First-principles data

PBEsol predicts that tetragonal TiWC [I4_1md, tetragonal] has a formation energy of -0.46 eV/atom.
SCAN+rVV10 predicts that tetragonal Y2MoO2 [I4/mmm, tetragonal] (remark: not the ground state) has a formation energy of -2.00 eV/atom.
r2SCAN+D3(BJ) predicts that LiAg3Ge2O6 [P21] has an electron effective mass of 0.40 m_e.
PBEsol predicts that rhombohedral InGa2B2P5 [R3m, rhombohedral] (P = 1.5 GPa) has a volume of 17.2 Å³/atom.
PET-MAD-S 1.6+D3(BJ) (machine-learned potential) predicts that tetragonal GaAlPSb [P-4m2, tetragonal] has a lowest optical phonon at the zone centre (negative if imaginary) of 57.96 cm⁻¹, a mean lattice thermal conductivity at 300 K of 23.36 W/(m K), a lattice thermal conductivity across the c axis at 300 K of 26.75 W/(m K), a lattice thermal conductivity along the c axis at 300 K of 16.57 W/(m K) and a mean lattice thermal conductivity at 300 K with a single isotope of each element of 23.98 W/(m K).
In experiments on CaSnO3 (Pm-3m), the volume is 10.97 Å³/atom (diffraction). PET-OMAD-S (machine-learned potential) gives post-perovskite CaSnO3 a volume of 12.1 Å³/atom.
r2SCAN predicts that tetragonal ScAsO4 [I4_1/a, tetragonal] has a lowest optical phonon at the zone centre (negative if imaginary) of 184.4 cm⁻¹.
PBEsol gives tetragonal Nb4CN [I-4m2, tetragonal] a density of states within about 0.2 eV of the Fermi level of 0.764 states/eV per atom, a shear modulus (Hill average) of 83.62 GPa, a Young's modulus (Hill average) of 221.9 GPa, an elastic constant C11 of 417.9 GPa, an elastic constant C12 of 180.3 GPa and an elastic constant C13 of 135.4 GPa.
DD-RSH-CAM gives rhombohedral ZnIn2SnO6 [R-3, rhombohedral] a calculated smallest direct gap of 4.146 eV.
MACE-MPA-0 (machine-learned potential) predicts that tetragonal CuBiIn4 [P4/mmm, tetragonal] has a highest zone-centre vibration of the computed cell of 138.8 cm⁻¹.
HSE06 gives orthorhombic ZnHOF [Pmn2_1, orthorhombic] a calculated smallest direct gap of 4.952 eV.
PBEsol predicts that tetragonal CaHf2Pt2 [I4/mmm, tetragonal] has a volume of 22.2 Å³/atom.
r2SCAN gives trigonal HgZn5Se6 [P3m1, trigonal] a formation energy of -0.73 eV/atom.
r2SCAN predicts that hexagonal NaTlSe2 [P-6m2, hexagonal] has a formation energy of -0.66 eV/atom.
r2SCAN predicts that trigonal LiInTe2 [P-3m1, trigonal] ([11-20] axis strained uniaxially by +0.75%) has an energy relative to the unstrained cell of 0.248 meV/atom and a uniaxial stress, positive in tension of 0.381 GPa.
GAM predicts that triclinic TaNbAsP3 [P1, triclinic] has a volume of 15.6 Å³/atom.